Computed values

TlNbV₂O₈ (P2₁/m); r2SCAN; B0: 18 GPa
Ti₉Fe₄Ir₃Bi₂ (P4mm); r2SCAN; B0: 114 GPa
ScZr2N2 (R-3m); r2SCAN; B0: 171 GPa
bismuth oxide (P-1); r2SCAN; B0: 34 GPa [experiment: Bi2O3 (alpha, monoclinic, P21/c): bulk modulus = 85.4 GPa (powder, 300 K, high-pressure synchrotron XRD)]
Zr₁₁O₆ (P31m); r2SCAN; B0: 161 GPa
TiTaAuB (Cmcm); PBEsol; B0: 220 GPa
HfZr₂PS₄ (R-3m); r2SCAN; B0: 33 GPa
Ta8WN9 (R3m); r2SCAN; B0: 366 GPa
Sr₇Pd₅Pt₁₂ (P-43m); r2SCAN; B0: 120 GPa
BeScAlO₄ (Pnma); PBEsol; B0: 203 GPa
IrP₃O₉ (Cc); r2SCAN; B0: 66 GPa
NiIr₃Pt₃Au₃ (R-3m); r2SCAN; B0: 232 GPa
LiZr₃C₂O₂ (R-3m); r2SCAN; B0: 152 GPa
Sr₅Bi₂Te₂ (Cmcm); r2SCAN+rVV10; B0: 29 GPa
Cs₂BeAlTiO₄(AsO₄) (P2₁); r2SCAN; B0: 45 GPa
Na2Sn(SH)6 (R-3); r2SCAN+rVV10; B0: 17 GPa